[PET-MAD-S 1.6 (machine-learned potential)] HgCdSTe (Pmm2), (001)-plane biaxial strain: +1.6%, cell clamped out of plane: strain energy per atom = 4.708 meV per atom, average in-plane stress (tensile positive) = 1.500 GPa
[DFT (PBEsol)] Ni2Sc2Si (Immm): volume = 15.0 Å³ per atom
[r2SCAN meta-GGA] beta-cristobalite-type germanium dioxide (I-42d): highest Γ-point phonon frequency of the simulation cell = 930.8 cm⁻¹
[PET-OMat-S (machine-learned potential)] zirconia (ZrO2) (C2/m): volume = 15.1 Å³ per atom [observed: ZrO2 (P21/c): volume = 11.70 Å³/atom (diffraction)]
[r2SCAN meta-GGA] Rh3ScC (Pm-3m): formation energy per atom = -0.58 eV/atom
[r2SCAN meta-GGA] Co2TaB2 (I4/mmm), (110) biaxial strain, ε = -1.5%: volume = 9.3 Å³ per atom
[HSE06 hybrid DFT] Cd3PbTeSSe2 (Cm), lattice fixed to that of PbZn3TeSSe2 (remark: doubtful: a control may not isolate what it is meant to, or may not be quite as described): calculated lowest direct bandgap = 2.442 eV
[BEEF-vdW] HfLi2Sr2Se5 (C2/m), (001)-plane biaxial strain: -1.5%, cell clamped out of plane: strain energy per atom = 4.002 meV per atom, average in-plane stress (tensile positive) = -1.718 GPa
[r2SCAN meta-GGA] KRb5O2Te (P4/mmm): volume = 38.3 Å³ per atom
[r2SCAN+SOC] Sr2Mg2Au2Si3Ge (C2): calculated band gap = 0.00 eV
[evGW0@PBEsol] Al5As4Sb (R3m), lattice fixed to that of Ga5As4Sb: calculated lowest direct bandgap = 1.857 eV
[PET-OMat-S (machine-learned potential)] CoPdSn2 (P-3m1): B_0 = 109 GPa
[mBEEF] half-Heusler TiPtGe (F-43m), +3% biaxial strain in the (110) plane, other dimensions held: calculated lowest direct bandgap = 1.732 eV
[PBEsol+D3] ZnCdSe2 (R3m), (0001) biaxial strain, ε = -2%: calculated band gap = 0.52 eV [observed: unstrained ZnCdSe2 (alloy, F-43m): band gap = 2.1 eV (experimental value quoted from Adachi's 2009 compilation)]
[r2SCAN meta-GGA] RbI2 (I4/mmm): min. optical phonon freq. at Γ (imag. as negative) = 16.71 cm⁻¹
[PET-OMat-S (machine-learned potential)] CoV2Si2 (Immm): volume = 12.6 Å³ per atom